Calculated properties

r2SCAN+U predicts that MnZrV2O8 (No. 82) (remark: the magnetic order is undecided) has a largest atom-resolved magnetic moment of 4.32 μ_B, a J_s of 0.00 T and an energetic preference for ferromagnetism over the lowest-lying alternative ordering of 0.0 meV per magnetic atom. DFT-r2SCAN gives LuVGe (No. 139) a largest atom-resolved magnetic moment of 0.13 μ_B, a J_s of 0.10 T and an absolute spin polarisation at the Fermi level of 1 %. DFT-r2SCAN predicts that CoMn2TaO6 (No. 1) has a largest atom-resolved magnetic moment of 4.04 μ_B, a J_s of 0.00 T and an energetic preference for ferromagnetism over the lowest-lying alternative ordering of -46 meV per magnetic atom. r2SCAN+U gives NaVW2O8 (P2) a largest atom-resolved magnetic moment of 1.52 μ_B, a J_s of 0.00 T and an energetic preference for ferromagnetism over the lowest-lying alternative ordering of -1 meV per magnetic atom. r2SCAN+U+rVV10 gives SrLaMnO4 (No. 107) (remark: the magnetic order is undecided) a largest atom-resolved magnetic moment of 3.36 μ_B, a J_s of 0.50 T, an absolute spin polarisation at the Fermi level of 100 % and an energetic preference for ferromagnetism over the lowest-lying alternative ordering of 2 meV per magnetic atom. When SrLaMnO4 (alloy, I4/mmm) is measured, the ordered moment is 3.3 μB (for Mn, powder neutron diffraction). r2SCAN+rVV10 gives K2AuI4 (No. 123) a largest atom-resolved magnetic moment of 0.20 μ_B, a J_s of 0.00 T and an energetic preference for ferromagnetism over the lowest-lying alternative ordering of -20.9 meV per magnetic atom. DFT-r2SCAN gives U2TaC3 (No. 164) a largest atom-resolved magnetic moment of 0.97 μ_B, a J_s of 0.00 T, an absolute spin polarisation at the Fermi level of 0.0 % and an energetic preference for ferromagnetism over the lowest-lying alternative ordering of -28 meV per magnetic atom. DFT-r2SCAN predicts that sodium trifluorocuprate (No. 55) has a largest atom-resolved magnetic moment of 0.73 μ_B, a J_s of 0.00 T and an energetic preference for ferromagnetism over the lowest-lying alternative ordering of -48 meV per magnetic atom.